Computed values

AM05 run on AuZn in P6₃/mmc finished: N(E) within ~0.2 eV of EF = 0.259 states/eV per atom
LAK run on HfZr₂TiSi₄ in Pm (remark: doubtful: the average over energy may be far from the value at the Fermi level itself, and can even change the other way) finished: N(E) within ~0.4 eV of EF = 0.300 states/eV per atom
DFT-PBEsol run on MnCoPtNi in Pmmm, ε_biax = -0.75% in the (100) plane finished: length of lattice vector a = 3.613 Å, b = 3.590 Å, c-axis lattice parameter = 3.651 Å, theoretical density = 12.89 g cm⁻³, average nearest-neighbor distance ⟨dNN⟩ = 2.546 Å, smallest first-neighbour distance of platinum = 2.546 Å
HSE06@PBE run on ZrSi₅N₈ in I-4, ε_biax = +0.75% in the (001) plane finished: calculated electronic band gap = 4.83 eV
DFT-PBEsol run on Sn₂Si₅Ge₇ in Imm2, ordering with Imm2 symmetry, 29% of pairs unlike finished: cell volume per atom = 23.1 A^3/atom
DFT-PBEsol run on Cs₃HoBr₆ in Fm-3m finished: ΔHf = -1.94 eV per atom
GW (G0W0@PBEsol) run on rock-salt GeS in Fm-3m (remark: doubtful: the gap is so narrow that the bands may be crossed or inverted) finished: calculated smallest valence-to-conduction band gap at the same k-point = 0.117 eV [experimental value: GeS (Pnma): smallest direct gap = 1.59 eV (single crystal, 295 K, photoreflectance)]
HSE06@PBE run on MgZn₄O₅ in P6₃mc finished: calculated electronic band gap = 2.89 eV [experimental value: Mg0.2Zn0.8O (wurtzite, P63mc): band gap = 3.58 eV (film, 300 K, UV-Vis transmittance and reflectance)]
DFT-PBEsol run on LaPbAlTiO₆ in P4₂/mmc finished: calculated smallest valence-to-conduction band gap at the same k-point = 2.294 eV
MACE-MPA-0 (machine-learned potential) run on ZrCo₆Si₂Ge₄ in P-6m2 finished: ΔHf = -0.42 eV per atom
DFT-PBEsol run on IrAgCuIn in Pmmm finished: ΔHf = 0.04 eV per atom
DFT-PBE run on Cd₅ZnTe₆ in C2/m finished: cell volume per atom = 29.1 A^3/atom
AM05 run on InGaAlAs₃ in P3m1 finished: C33 = 129.5 GPa, C44 = 31.46 GPa, VRH Poisson's ratio = 0.262, HV (empirical estimate) = 5.413 GPa, aggregate compressional wave velocity VP = 4.789 km s⁻¹, vt (polycrystal) = 2.721 km s⁻¹
WC run on Fe₂Pt₃Ni₃ in Cmmm, pressure: 20 GPa finished: magnetic moment = 1.16 μ_B/atom
PW91 run on Sc₃C₂I in P-3m1 finished: me* = 0.44 mₑ
DFT-PBE run on AgAu₂Sb₂ in I4/mmm finished: ΔHf = 0.16 eV per atom
DFT (LDA) run on TiPdNi₂Si₄ in Pm, ε_biax = -3% in the (001) plane finished: N(E) within ~0.2 eV of EF = 0.533 states/eV per atom, strain energy per atom = 12.29 meV atom⁻¹, direction-averaged in-plane stress σip (positive for tension) = -5.066 GPa
DFT-PBE run on V₂CoNiSi₈ in R3m, (0001) in-plane biaxial strain of +2%, no out-of-plane cell relaxation finished: average nearest-neighbor distance ⟨dNN⟩ = 2.377 Å, smallest first-neighbour distance of vanadium = 2.532 Å, longest center-to-vertex distance in the V coordination polyhedron = 2.710 Å
DFT-PBE run on HAuO₂ in Pmn2₁, pressure: 10 GPa finished: N(E) within ~0.2 eV of EF = 0.397 states/eV per atom
DFT-PBEsol run on KGaGeO₄ in P6₃ (remark: without LO-TO splitting) finished: highest phonon wavenumber at q = 0 (without LO–TO splitting) = 940 cm-1
PET-OMAD-S+D3(BJ) (machine-learned potential) run on InGaSeTe in R3m, ε_biax = -1.5% in the (0001) plane finished: cell volume per atom = 27.0 A^3/atom
SevenNet-l3i5 (machine-learned potential) run on ScBi2TiO6 in R3 finished: incompressibility = 54 GPa
DFT (LDA) run on Be₅S₄Se in I-4m2 (remark: doubtful) finished: lowest Γ-point phonon frequency excluding acoustic modes (imaginary reported as negative) = 118.6 cm-1
DFT-PBE run on Al₄PAs₂Sb in Cm finished: ΔHf = -0.41 eV per atom
PBE+D3(BJ) run on SnPbO₂ in P4mm, ε_biax = -3% in the (001) plane finished: lowest Γ-point phonon frequency excluding acoustic modes (imaginary reported as negative) = 100.1 cm-1
DFT-r2SCAN run on SnS₂, 2D sheet, in-plane strain: +1.5%, biaxial finished: calculated electronic band gap = 2.00 eV
PBE+D3(BJ) run on NbMoS₃Se in P3m1, pressure: 1 GPa finished: calculated electronic band gap = 0.00 eV
DFT-PBEsol run on LaSb₅O₁₂ in R-3m, (0001) in-plane biaxial strain of +2.4%, no out-of-plane cell relaxation (remark: doubtful) finished: me* = 1.45 mₑ
PBE+SOC run on MgHgTe₁₀ in C2/m, pressure: 4 GPa finished: N(E) within ~0.4 eV of EF = 0.384 states/eV per atom
DFT-r2SCAN run on NbSe₂, 2D sheet finished: N(E) within ~0.2 eV of EF = 0.932 states/eV per atom, average in-plane Young's modulus of the sheet = 84.36 N/m
TPSS run on HfZn₃ in I4/mmm finished: N(E) within ~0.2 eV of EF = 0.322 states/eV per atom
SevenNet-0+D3(BJ) (machine-learned potential) run on SnSi6C7 in R3m (remark: without LO-TO splitting) finished: highest phonon wavenumber at q = 0 (without LO–TO splitting) = 864 cm-1